First-principles data

Crystal  Symmetry  Case  Functional  Remark  Result  experiment
ordered EuMg0.25Zn0.75Ge  Imm2  -  PBEsol  -  V/N 22 Å^3/atom  -
Ni3Au2AgGe2  Amm2  -  r²SCAN  -  D(E) averaged from about 0.2 eV below to about 0.2 eV above EF 0.444 states/eV per atom  -
ordered Pb2HgS2.5Se0.5  P3m1  at the lattice parameters of Cd4Hg2S5Se  r²SCAN  -  avg. NN distance rNN 2.564 Å; mean distance d_avg of the 4 nearest atoms from the Pb site 2.650 Å  -
ordered Ba0.5Ca0.5Ta0.5Nb0.5O3  F-43m  uniaxial strain ε = +3% along [001]  r2SCAN+SOC  -  V/N 14 Å^3/atom  -
Ni2Ba3O5  Immm  -  r²SCAN  -  calculated energy band gap 0.0 eV  -
CuNi3O  Pm-3m  -  PBEsol+DMFT  -  maximum dynamically screened moment of a d shell in the paramagnetic state 0.231 μ_B; largest unscreened (instantaneous) d-shell local moment 1.014 μ_B; quasi-particle mass in units of the bare band mass 1.863  -
LaFBr2  P6_3/mmc  -  PBEsol+D3(BJ)  doubtful: it relaxed to a cell whose proportions differ from the given one's by over 8%  heat of formation -3.2 eV/atom  -
Al4Ni4Ru3FeMn4  P-43m  -  r²SCAN  -  net spin moment 1.0 μ_B/atom  -
cubic TiSrO3  -  -  vdW-DF-C09  -  CBM effective mass 0.54 m0  electron mass 1.8 mₑ (roughly, a density-of-states mass, at light doping, below 9 K, from the electronic specific heat, on Nb-doped single crystals)
PdSr2H4  I4/mmm  at the lattice parameters of Ca2PdH4  SOGGA11  -  calculated minimum direct band gap 1.129 eV  -
NbHf2Ge2  P4/mbm  -  HSE06  -  V/N 18 Å^3/atom  -
Mg3SSe2  P3m1  -  r²SCAN  -  V/N 25 Å^3/atom  -
GaAgMgSe3  Cm  -  PBEsol  doubtful: the gap is so narrow that the bands may be inverted  CBM effective mass 0.08 m0  -
TiCrV2  P4/mmm  -  HISS  -  V/N 13 Å^3/atom  -
Ta2CdO6  P4_2/mnm  -  MACE-MPA-0 (machine-learned potential)  -  elastic stiffness coefficient c44 51.88 GPa; Voigt-Reuss-Hill Poisson ratio ν_VRH 0.324; polycrystalline longitudinal elastic wave velocity vl 5.804 km/s; transverse acoustic velocity vT in polycrystalline form 2.962 km/s; Debye temperature from elastic constants 421.9 K  -
GaHgZnV  I4/mmm  -  PET-OMat-S (machine-learned potential)  -  heat of formation 0.1 eV/atom  -